First-principles data

Formula	Space group	System	lab value	Method	Remark	Result
gadolinium trichloride (GdCl3)	Cmcm, No. 63	-	-	HSE	-	calculated E_g 4.72 eV
Al2GaP3	Cc, No. 9	magnesium substituting for gallium	-	a hydrogen-like model (on r2SCAN's band mass)	a hydrogen-like estimate	acceptor energy level E_A measured from the top of the valence band 0.08 eV; deepest defect energy level (above the VBM or below the CBM, whichever is closer) 0.08 eV
(010) TaY3N4 surface	Cmmm, No. 65	-	-	r²SCAN	-	surface energy per unit area 1.29 J/m²
(331) double perovskite MoMnBa2O6 surface	Fm-3m, No. 225	-	-	r2SCAN+U	may be polar	surface energy per unit area 1.08 J/m²
Nb9IrSe20	P-1, No. 2	-	-	r2SCAN+rVV10	-	B_0 42 GPa
(101) CoFeSi2 surface	P2_1, No. 4	-	-	r²SCAN	-	surface energy per unit area 2.23 J/m²
FeCrTeO6	P-421m	neutral Cr vacancy, Cr-rich	-	r2SCAN+U	-	E_f 9.26 eV
SrAl5	P6/mmm	(10-12) surface	-	r2SCAN+rVV10	-	surface energy per unit area 1.04 J/m²
(0001) Cu2SrGeS4 surface	P3_221, No. 154	-	-	r2SCAN+rVV10	-	surface energy per unit area 0.73 J/m²
NdTeSe2	Cmcm, No. 63	-	-	optB86b-vdW	4f levels left out	calculated E_g 0.00 eV
RuTi7Zn8N16	P1, No. 1	-	-	r2SCANh	-	calculated E_g 1.44 eV
V6Sr8O19	C2/m, No. 12	-	-	r²SCAN	-	volume 12.6 A^3/atom
CdCu2SiTe3S	Cm, No. 8	-	-	the study of doping limits (r2SCAN+rVV10, against HSE06's band edges)	-	n-type pinning energy below the CBM 0.82 eV; VBM-referenced Fermi energy at the hole-doping limit -0.21 eV; lower of the n-type and p-type doping limits -0.21 eV
Y2Ti2O5S2	I4/mmm	-	-	HSE	-	volume 14.7 A^3/atom
calcium diazide (Ca(N3)2)	Fddd, No. 70	-	-	the study of doping limits (r2SCAN, against HSE06's band edges)	-	n-type pinning energy below the CBM -0.06 eV; VBM-referenced Fermi energy at the hole-doping limit 2.87 eV; larger of the n-type and p-type doping limits 2.87 eV
(210) Pt2Ge3 surface	Pnma, No. 62	-	-	r²SCAN	-	work function φ 4.70 eV
AlAgTeSe	Cc, No. 9	-	-	DD-r2SCANH with spin-orbit coupling	-	calculated E_g 2.41 eV
RuTaP	Pnma, No. 62	-	-	r²SCAN	-	net magnetization 0.00 μB per atom
indium(II) oxide (InO)	I4/mmm, No. 139	-	-	r²SCAN	-	calculated minimum direct band gap 1.07 eV
MgBiO3	R3, No. 146	neutral oxygen monovacancy	-	r²SCAN	-	ΔM_tot per vacancy 0.00 Bohr magnetons
NiU2Sb4	P-4m2, No. 115	-	-	r2SCAN+rVV10	-	volume 24.6 A^3/atom
BaO3	Aea2	-	-	r²SCAN	-	B_0 54 GPa
AuY2Ge	Amm2, No. 38	-	-	r²SCAN	-	maximum zone-center phonon frequency without the nonanalytic correction 179 cm⁻¹
rock-salt sodium fluoride	-	-	volume = 12.49 Å³/atom (341 K, diffraction)	r2SCAN+rVV10	-	volume 11.9 A^3/atom
(100) Th4Si3S surface	I4/mmm, No. 139	-	-	r²SCAN	-	DFT-r2SCAN adsorption energy of atomic hydrogen -0.20 eV; r²SCAN adsorption energy of NH2 -0.72 eV; E_ads(H) − E_ads(NH2) (r²SCAN) 0.52 eV
molybdenum(VI) nitride trichloride (MoNCl3)	P-1, No. 2	-	density = 2.93 g/cm³ (X-ray density)	r²SCAN	-	ρ_calc 2.73 g cm⁻³; energy above the convex hull of competing phases 111 meV per atom; energy of cohesion 3.72 eV atom⁻¹
Ir3Fe	Pm-3m, No. 221	pH: 0, face: (1 1 1)	-	RPBE	-	RPBE electrosorption potential of OH 0.67 V; electrosorption valence for OH adsorption with the RPBE functional -1.1
GaTa3	Cmcm, No. 63	-	-	r²SCAN	-	ρ_calc 14.60 g cm⁻³; energy above the convex hull of competing phases 128 meV per atom; energy of cohesion 6.78 eV atom⁻¹; electronic DOS g(E_F) 0.58 per eV per atom
(112) BeAg2GeS4 surface	I-42m, No. 121	-	-	r²SCAN	may be polar	surface energy per unit area 0.50 J/m²
IrY3O6	R-3, No. 148	zinc substituting for iridium	-	r2SCAN, against HSE06's band edges	-	acceptor energy level E_A measured from the top of the valence band 0.84 eV; deepest defect energy level (above the VBM or below the CBM, whichever is closer) 0.84 eV
TlPrS2	R-3m	-	-	r²SCAN	-	modulus of elasticity in shear 25 GPa; Young's modulus E 63 GPa
RbBi3O4I2	Amm2	-	-	HSE	-	calculated E_g 2.59 eV